Computed values

Zr₄HgC₂Bi (space group P6̄m2) / MACE-MPA-0 (machine-learned potential) / volume 18 Å³ per atom
niobium cobalt silicide (NbCo₂Si) (space group Fm3̄m) / SCAN / volume 13 Å³ per atom
CrRhPd₆ intermetallic (space group P4/mmm), -3% biaxial strain in the (110) plane / MACE-MPA-0 (machine-learned potential) / volume 15 Å³ per atom
CoRh3P4S4 (space group R3) / PBEsol / volume 14 Å³ per atom
SnSiP2 (space group I-42d) / MS1 / volume 22 Å³ per atom
NaAgBaFeV₂O₈ (space group P3m1), +1% biaxial strain in the (0001) plane / PET-OMAD-S (machine-learned potential) / volume 13 Å³ per atom
CaAuBi (space group P63/mmc), at 2 GPa / PBEsol / volume 25 Å³ per atom [experiment: CaAuBi (F-43m) at ambient pressure: volume = 26.80 Å³/atom (diffraction)]
Ga₆AlP₆Sb (space group R3m) / PET-OMat-S (machine-learned potential) / volume 22 Å³ per atom
lanthanum copper silicide (LaCu₂Si) (space group Cmcm) / PET-OMAD-S (machine-learned potential) / volume 18 Å³ per atom
AgCrP₂S₆ (space group P2/c), -1.2% uniaxial strain along [001] / rev-vdW-DF2 (remark: not the ground state) / volume 20 Å³ per atom [experiment: unstrained AgCrP2S6 (P2/c): volume = 20.32 Å³/atom (diffraction)]
Mg2Hf2Ti (space group I4/mmm) / PET-OMat-S (machine-learned potential) / volume 21 Å³ per atom
Co₇Al₂ intermetallic (space group P3̄m1), no spin / PBEsol / volume 11 Å³ per atom
Mg2Ir2Ga3 (space group C2/m) / PET-OMat-S (machine-learned potential) / volume 17 Å³ per atom
pyrochlore Ca₂Ta₂O₇, +0.8% uniaxial strain along [111] / HSE06 / volume 13 Å³ per atom [experiment: unstrained Ca2Ta2O7 (Fd-3m): volume = 12.67 Å³/atom (diffraction)]
Ba₂Fe₂OSe₂H₂ (space group I4/mmm) / PBEsol / volume 18 Å³ per atom
aluminum nitride (AlN) (space group Fm3̄m), +1.5% uniaxial strain along [001] / PBEsol / volume 8 Å³ per atom [experiment: unstrained AlN (P63mc): volume = 10.43 Å³/atom (diffraction)]